We ran MACE-MPA-0 (machine-learned potential) on monoclinic CoPdFe₂Mn₂ (#10) and found that its ΔHf is 0.11 eV atom⁻¹.
When Sc3PS2 (Immm) is calculated with DFT (r2SCAN), the mean atomic volume is 18.1 Å³ per atom.
When triclinic Rh₂TaHf (#2) is calculated with optB88-vdW, the D(E) averaged from about 0.4 eV below to about 0.4 eV above EF is 0.676 states/eV per atom.
When orthorhombic Ag₂Sr₂AsPO₈ (#38) is calculated with WC, the mean atomic volume is 14.4 Å³ per atom.
We ran hybrid DFT (HSE06) on rhombohedral RuTi₂Hf₂ (#166) (fixed Ti₂Nb₂Ru cell) (remark: without LO-TO splitting) and found that its highest Γ-point phonon frequency is 351 cm-1.
When orthorhombic sodium cyanide (NaCN) (#62) is calculated with hybrid DFT (HSE06), the computed bandgap energy is 7.60 eV.
When rock-salt ZrO (Fm-3m) is calculated with MS0, the mean atomic volume is 12.0 Å³ per atom. In experiments on it, the volume is 12.33 Å³/atom (diffraction).
We ran DFT (PBEsol) on tetragonal Sn₂ZnCdSb₄ (#82) and found that its mean atomic volume is 32.6 Å³ per atom.
We ran MACE-MPA-0 (machine-learned potential) on monoclinic scandium tantalate (ScTaO₄) (#12) and found that its K0 is 159 GPa.
We ran PET-OMat-S (machine-learned potential) on rhombohedral GePb₉ (#160) (remark: without LO-TO splitting) and found that its highest Γ-point phonon frequency is 151 cm-1.
When cubic GaAuHf (#216) is calculated with DFT (PBEsol), the mean atomic volume is 19.8 Å³ per atom.
When orthorhombic NbTiN₂ (#25) is calculated with PET-MAD-S 1.6 (machine-learned potential), the GH is 213.8 GPa, the aggregate Young's modulus Y (VRH) is 502.5 GPa, the isotropic Poisson ratio (VRH) is 0.175, the vL (polycrystal) is 8.911 km/s, the polycrystalline transverse sound velocity is 5.593 km/s and the θD from elastic constants is 844.0 K.
When cubic AlAg₂ (#225) is calculated with BLYP, the mean atomic volume is 21.2 Å³ per atom.
We ran DD-r2SCANH on hexagonal BaHSBr (#186) and found that its computed bandgap energy is 6.33 eV.
We ran DFT-LDA on rhombohedral carbonyl sulfide (COS) (#160) (at a pressure of 4.5 GPa) and found that its lowest optical phonon frequency at Γ (imaginary shown as negative) is 179.5 cm-1.
When tetragonal CuRhMo₂ (#123) is calculated with PBEsol+DMFT, the maximum dynamically screened moment of a d shell in the paramagnetic state is 0.117 Bohr magnetons, the largest unscreened (instantaneous) d-shell local moment is 1.779 Bohr magnetons and the quasiparticle mass renormalization is 1.160.
We ran DFT (r2SCAN) on monoclinic TaLaCaSrO₆ (#8) and found that its mh* (harmonic average over directions) is 3.598 m_e.
We ran hybrid DFT (HSE06) on tetragonal barium orthogermanate (Ba₂GeO₄) (#139) and found that its computed bandgap energy is 4.21 eV.
We ran hybrid DFT (HSE06) on tetragonal RhMoWTa (#99) and found that its ΔHf is -0.13 eV atom⁻¹.
When rhombohedral Be₃Cd₂S₂Te₃ (#160) is calculated with PET-OMAD-S+D3(BJ) (machine-learned potential), the mean atomic volume is 22.3 Å³ per atom.
When tetragonal Al₅PtRh₄ (#123) is calculated with hybrid DFT (HSE06), the D(E) averaged from about 0.2 eV below to about 0.2 eV above EF is 0.204 states/eV per atom.
When monoclinic AuAgNb₁₀ (#12) is calculated with DFT (r2SCAN), the D(E) averaged from about 0.4 eV below to about 0.4 eV above EF is 0.952 states/eV per atom, the GH is 52.09 GPa, the aggregate Young's modulus Y (VRH) is 142.4 GPa, the isotropic Poisson ratio (VRH) is 0.367, the vL (polycrystal) is 5.100 km/s and the polycrystalline transverse sound velocity is 2.334 km/s.
We ran AFQMC on trigonal Cd₂MgS₃ (#164) and found that its E_coh is 3.200 eV atom⁻¹.
When ScTaP2 (P4/mmm) is calculated with DFT (r2SCAN), the density ρ is 7.047 g cm⁻³, the mean nearest-neighbour distance is 2.556 Å, the cell length a is 3.643 Å, the cell length c is 5.111 Å and the average of the 6 shortest interatomic distances from the Ta site is 2.569 Å.